Simulation summary

V4CuNi3 (Fmm2), +1.5% biaxial strain in the (001) plane by PET-OMAD-S (machine-learned potential) => volume 12 Å³ per atom
Mo-Nb-Co-Ni compound MoNb5Co4Ni2 (Imm2) by GGA-PBEsol => volume 14 Å³ per atom
Mo3S4Se2 (Cm), +1.5% biaxial strain in the (001) plane by rev-vdW-DF2 => volume 19 Å³ per atom
α-MnMoO4-type VCrO4, at 3 GPa by PET-OMat-S+D3(BJ) (machine-learned potential) => volume 12 Å³ per atom [experiment: VCrO4 (C2/m) at ambient pressure: volume 11.66 Å³/atom (293 K, diffraction)]
AgC2N3 (Pnma) by GGA-PBEsol => volume 15 Å³ per atom [experiment: volume 14.53 Å³/atom (diffraction)]
K2NiF4-type Ca2SiO4 (I4/mmm) by GGA-PBEsol => volume 11 Å³ per atom [experiment: Ca2SiO4 (P21/c): volume 12.32 Å³/atom (diffraction)]
wurtzite-stannite Cu2HgGeS4 (Pmn21), +0.75% biaxial strain in the (010) plane by r²SCAN => volume 20 Å³ per atom [experiment: unstrained Cu2HgGeS4 (I-42m): volume 19.84 Å³/atom (diffraction)]
Ru3FeCa2Si2P2 (Cm) by PET-OMat-S (machine-learned potential) => volume 16 Å³ per atom